DFT results

kagome Fe3Sn2 (R-3m)
functional: rVV10
longitudinal acoustic velocity (vL): 4.70 km/s
transverse speed of sound: 2.64 km/s
θ_Debye: 343 K

barium neodymium titanium oxide BaNd2Ti3O10 (P2_1/m)
functional: r²SCAN+D3
remark: it relaxed far from the starting structure; of the electrons alone, at long wavelengths
index of refraction: 2.21
n_max − n_min: 0.0852

ZrSnS3 (Pnma)
functional: RPBE
remark: it relaxed far from the starting structure
ΔHf: -1.1 eV/atom

C14 YOs2 (P6_3/mmc)
functional: SCAN
ΔHf: -0.4 eV/atom
expt.: formation enthalpy = -74.4 kJ/mol (powder, direct synthesis calorimetry at 1473 K)

T′-phase neodymium copper oxide
functional: revPBE
ΔHf: -2.4 eV/atom

Na2ZnGe2Se6 (I4/mcm)
functional: HSEsol
cell volume per atom: 26 A^3/atom
expt.: volume = 25.62 Å³/atom (293 K, diffraction)

c-diindium trioxide
functional: revPBE+D3
cell volume per atom: 13 A^3/atom
expt.: volume = 12.94 Å³/atom (diffraction)

CuSO4 (Pnma)
functional: DFT (r2SCAN)
ΔHf: -1.2 eV/atom
expt.: formation enthalpy = -771.4 kJ/mol, or -1.333 eV/atom (chalcocyanite, 298.15 K)

BeBr2 (beryllium dibromide) (Ibam)
functional: PET-OMATPES (a learned potential that was trained on r²SCAN), at its own relaxed structure and not DFT's
ΔHf: -1.2 eV/atom
expt.: formation enthalpy = -353.5 kJ/mol (298.15 K)

tetragonal thallium monosulfide (I4/mcm)
functional: vdW-DF2
cell volume per atom: 30 A^3/atom
expt.: volume = 25.76 Å³/atom (diffraction)

SbSBr (antimony sulfide bromide) (Pnma)
functional: BLYP
remark: it relaxed far from the starting structure
ΔHf: -0.4 eV/atom

Ni3Si (trinickel silicide) (Pm-3m)
functional: MS2
effective isotropic shear modulus μ: 118 GPa
polycrystalline Young's modulus E: 305 GPa
isotropic Poisson ratio ν: 0.290
elastic stiffness constant C11: 360 GPa
elastic stiffness constant C12: 183 GPa
elastic stiffness constant C13: 183 GPa
expt.: Young's modulus = 139.3 GPa

cadmium selenochromite spinel
functional: RPBE
elastic stiffness constant C33: 81.2 GPa
elastic stiffness constant C44: 31.8 GPa
elastic stiffness constant C66: 31.8 GPa

olivine-type beryllium aluminium oxide
functional: DFT (r2SCAN)
calculated E_gap: 7.3 eV
expt.: band gap = 9.0 eV (single crystal, 300 K, estimate from VUV reflection and luminescence excitation spectra)

CdMoTeO6 (cadmium telluromolybdate) (P-42_1m)
functional: DFT-PBEsol
unit-cell edge length a: 5.265 Å
lattice parameter c: 9.003 Å
expt.: a = 5.286, c = 9.066 Å (293 K, diffraction)

intermetallic ScAu2 (I4/mmm)
functional: PBE+D3
ΔHf: -0.9 eV/atom
expt.: formation enthalpy = -250.2 kJ/mol (high-temperature direct synthesis calorimetry)

ZnBr2 (zinc(II) bromide) (I4_1/acd)
functional: r²SCAN-L
ΔHf: -1.0 eV/atom
expt.: formation enthalpy = -76 kcal/mol

cadmium thiochromite thiospinel
functional: PBE+U
εs: 12
expt.: static permittivity = 9.79 (spinel, 300 K)

sodium β-alumina (NaAl11O17)
functional: DFT (LDA)
unit-cell edge length a: 5.559 Å
lattice parameter c: 22.407 Å
expt.: a = 5.59, c = 22.53 Å (β-Al2O3)

η-AuSn4 (Ccce)
functional: DFT (r2SCAN)
unit-cell edge length a: 6.577 Å
b: 11.854 Å
lattice parameter c: 6.538 Å
expt.: a = 6.516 Å (298 K, Bond X-ray diffractometry, on the paper's own axes)

TlGaTe2 (thallium gallium ditelluride) (I4/mcm)
functional: optB86b-vdW
ΔHf: -0.4 eV/atom

CeN (Fm-3m)
functional: vdW-DF3-opt2
net spin moment: 0.2 μB/atom

wurtzite beryllium monoxide (P6_3mc)
functional: LAK
cell volume per atom: 7 A^3/atom
expt.: volume = 6.90 Å³/atom (diffraction)

B31 nickel monosilicide
functional: revPBE
effective isotropic shear modulus μ: 75.7 GPa
polycrystalline Young's modulus E: 196 GPa
isotropic Poisson ratio ν: 0.295
elastic stiffness constant C11: 258 GPa
elastic stiffness constant C12: 156 GPa
elastic stiffness constant C13: 87.7 GPa
expt.: NiSi (Pnma): Young's modulus = 132 GPa (average for polycrystalline thin film)